Computed values

Y₁₂Al₃O₅ (Ia3̄d) | r²SCAN (remark: the magnetic order is undecided) | maximum local magnetic moment 0.04 Bohr magnetons | saturation magnetization 0.06 T | abs((N_↑ − N_↓)/(N_↑ + N_↓)) at EF 26 %
Cu₃MgV₄O₁₄ (P1) | r²SCAN+U (remark: the magnetic order is undecided) | maximum local magnetic moment 0.73 Bohr magnetons | saturation magnetization 0.04 T | energy by which FM order is favored over the best competing order -5 meV per magnetic atom
Li3CrO4 (P212121) | r²SCAN+U | maximum local magnetic moment 0.80 Bohr magnetons | saturation magnetization 0.14 T | energy by which FM order is favored over the best competing order 2 meV per magnetic atom
Cs2CuMnCl6 (C2/m) | r²SCAN | maximum local magnetic moment 4.37 Bohr magnetons | saturation magnetization 0.17 T | energy by which FM order is favored over the best competing order -13 meV per magnetic atom
Ti₄GeSb₂ (I4/mcm) | r²SCAN (remark: the magnetic order is undecided) | maximum local magnetic moment 0.40 Bohr magnetons | saturation magnetization 0.00 T | abs((N_↑ − N_↓)/(N_↑ + N_↓)) at EF 0.00 % | energy by which FM order is favored over the best competing order -4 meV per magnetic atom
Ag₂ZnMnO₄ (P2/c) | r²SCAN+U | maximum local magnetic moment 2.71 Bohr magnetons | saturation magnetization 0.00 T | energy by which FM order is favored over the best competing order -3 meV per magnetic atom
CaNb₃O₈ (Cm) | r²SCAN (remark: the magnetic order is undecided) | maximum local magnetic moment 0.29 Bohr magnetons | saturation magnetization 0.07 T | abs((N_↑ − N_↓)/(N_↑ + N_↓)) at EF 18 %
SrMn₄O₈ (P2₁/c) | r²SCAN (remark: the magnetic order is undecided) | maximum local magnetic moment 3.17 Bohr magnetons | saturation magnetization 0.232 T | energy by which FM order is favored over the best competing order -33 meV per magnetic atom
Ru₂O₅ (C2/c) | r²SCAN | maximum local magnetic moment 0.96 Bohr magnetons | saturation magnetization 0.00 T | abs((N_↑ − N_↓)/(N_↑ + N_↓)) at EF 0.00 % | energy by which FM order is favored over the best competing order -105.3 meV per magnetic atom
ScTiAs (P4/nmm) | r²SCAN (remark: the magnetic order is undecided) | maximum local magnetic moment 0.41 Bohr magnetons | saturation magnetization 0.00 T | abs((N_↑ − N_↓)/(N_↑ + N_↓)) at EF 0.00 % | energy by which FM order is favored over the best competing order -2 meV per magnetic atom
grattarolaite (Fe3O3(PO4)) (R3m) | r²SCAN+U | maximum local magnetic moment 3.85 Bohr magnetons | saturation magnetization 0.00 T | energy by which FM order is favored over the best competing order -171 meV per magnetic atom [experiment: ordered moment 4.3 μB (rhombohedral, non-centrosymmetric, powder, for Fe)]
Ni5Pd2 (Ibam) | r²SCAN | maximum local magnetic moment 0.90 Bohr magnetons | saturation magnetization 0.62 T | abs((N_↑ − N_↓)/(N_↑ + N_↓)) at EF 75 % | energy by which FM order is favored over the best competing order 51 meV per magnetic atom
Ge2V2O7 (C2/c) | r²SCAN+U | maximum local magnetic moment 1.45 Bohr magnetons | saturation magnetization 0.00 T | energy by which FM order is favored over the best competing order -3 meV per magnetic atom
Sr₂Cu₂CoO₂Se₂ (I4/mmm) | r²SCAN | maximum local magnetic moment 2.37 Bohr magnetons | saturation magnetization 0.00 T | energy by which FM order is favored over the best competing order -107 meV per magnetic atom
CuFe2V3O12 (P-1) | r²SCAN+U | maximum local magnetic moment 3.94 Bohr magnetons | saturation magnetization 0.00 T | energy by which FM order is favored over the best competing order -6 meV per magnetic atom
Mo₂Ni₃Si (P6₃/mmc) | r²SCAN (remark: the magnetic order is undecided) | maximum local magnetic moment 0.43 Bohr magnetons | saturation magnetization 0.00 T | abs((N_↑ − N_↓)/(N_↑ + N_↓)) at EF 0.00 % | energy by which FM order is favored over the best competing order 0.0 meV per magnetic atom